Calculated properties

Formula	Symmetry	System	Functional	Remark	Result	experiment
Sc<sub>6</sub>Ge<sub>2</sub>CSe<sub>3</sub>	C2/m	-	r2SCAN meta-GGA	-	E<sub>form</sub> -1.36 eV/atom	-
MgZrSb	P4/nmm	-	r2SCAN+rVV10	-	incompressibility 77 GPa	-
Na<sub>7</sub>ZnAlSi<sub>3</sub>O<sub>12</sub>	P1	-	r2SCAN meta-GGA	-	incompressibility 74 GPa	-
SrTa<sub>4</sub>Ru<sub>5</sub>	P4/mmm	-	r2SCAN meta-GGA	the magnetic order is undecided	total magnetic moment per atom 0.16 μ_B/atom	-
Ni8Ir15Au4	C2/m	(001) surface, slab: large	r2SCAN meta-GGA	-	r²SCAN ΔE<sub>ads</sub>(H) 0.08 eV; r²SCAN ΔE<sub>ads</sub>(O) 1.85 eV; hydrogen adsorption energy minus oxygen adsorption energy with the r2SCAN meta-GGA functional -1.76 eV	-
Cs15LiPd8I16Cl32	Cm	-	HSEsol	-	total magnetic moment per atom 0.00 μ_B/atom	-
SrNd2Ga2O7	P42/mnm	-	r2SCAN meta-GGA	-	incompressibility 161 GPa	-
AsTeS<sub>2</sub>	P1	-	DD-r2SCANH with spin-orbit coupling	-	DD-r2SCANH minimum direct gap minus fundamental gap 0.11 eV	-
Hf<sub>6</sub>Pd<sub>16</sub>AlSi<sub>6</sub>	Fm-3m	-	r2SCAN meta-GGA	-	ρ<sub>calc</sub> 11.03 g/cm³; cohesive energy (E<sub>coh</sub>) 5.48 eV/atom; total density of states (TDOS) at E<sub>F</sub> 0.42 per eV per atom	-
Ba6RuPo2	Fm-3m	-	r2SCAN+rVV10	-	mean atomic volume 40.5 Å^3/atom	-
Sr4Bi2ScAlO12	P-1	-	r2SCAN+rVV10	-	ρ<sub>calc</sub> 6.56 g/cm³; signed distance to the hull of all other phases (positive above) 11 meV per atom; cohesive energy (E<sub>coh</sub>) 5.40 eV/atom	-
Mg<sub>8</sub>Bi<sub>7</sub>	P-3m1	(0001) face, slab: large	r2SCAN meta-GGA	-	r²SCAN ΔE<sub>ads</sub>(Cl) -1.16 eV	-
TlBiS<sub>2</sub>	R-3m	-	r2SCAN+rVV10	-	mean atomic volume 26.8 Å^3/atom	volume 26.59 Å³/atom (295 K, diffraction)
BaMn3Co8Ge3As2	P-4m2	-	r2SCAN meta-GGA	the magnetic order is undecided	maximum local magnetic moment 3.47 μB; net magnetization 1.05 T; magnitude of the spin polarization at the Fermi level 5 %; energy gain of the FM state over the most stable alternative spin configuration 1 meV per magnetic atom	-
Ba<sub>2</sub>SnGeO<sub>6</sub>	Fm-3m	-	r2SCAN meta-GGA	-	E<sub>form</sub> -2.40 eV/atom	-
ThP<sub>2</sub>O<sub>7</sub>	P2<sub>1</sub>2<sub>1</sub>2<sub>1</sub>	-	r2SCAN meta-GGA	-	computed E<sub>g</sub> 5.95 eV	-
Be<sub>2</sub>Al<sub>5</sub>Si<sub>2</sub>As<sub>9</sub>	C2	-	r2SCAN meta-GGA	-	E<sub>form</sub> -0.45 eV/atom	-
magnetoplumbite-type PbAl<sub>12</sub>O<sub>19</sub>	-	-	r2SCAN meta-GGA	-	ρ<sub>calc</sub> 4.69 g/cm³; signed distance to the hull of all other phases (positive above) 5 meV per atom; cohesive energy (E<sub>coh</sub>) 6.30 eV/atom	density 4590 kg/m³
TlO(OH)	R3m	-	r2SCAN+rVV10	-	E<sub>form</sub> -0.90 eV/atom	-
Ba<sub>2</sub>AgO<sub>3</sub>	Pbcm	-	r2SCAN meta-GGA	-	ρ<sub>calc</sub> 6.53 g/cm³; signed distance to the hull of all other phases (positive above) 16 meV per atom; cohesive energy (E<sub>coh</sub>) 4.61 eV/atom	-
Be<sub>3</sub>Hf<sub>2</sub>O<sub>7</sub>	P-42<sub>1</sub>m	-	r2SCAN meta-GGA	-	ion-clamped dielectric constant (r²SCAN) 4.02	-
Al<sub>2</sub>Cr<sub>2</sub>Te<sub>5</sub>	P6<sub>3</sub>/mmc	-	r2SCAN+rVV10	-	exfoliation energy normalised by in-plane area 15.2 meV Å⁻²	-
InVI<sub>3</sub>	Cmcm	-	r2SCAN+U	-	E<sub>form</sub> -0.64 eV/atom	-
RbHfON	P4/nmm	-	r2SCAN+rVV10	-	E<sub>form</sub> -2.23 eV/atom	-